Crystal & Symmetry & System & Theory & Computed bandgap energy [eV] & experimental value \\
\hline
AlP (aluminum phosphide) & F-43m, no. 216 & at the lattice parameters of AlAs & r²SCAN & 2.10 & unstrained AlP (F-43m): band gap = 2.45 eV (300 K, indirect absorption edge) \\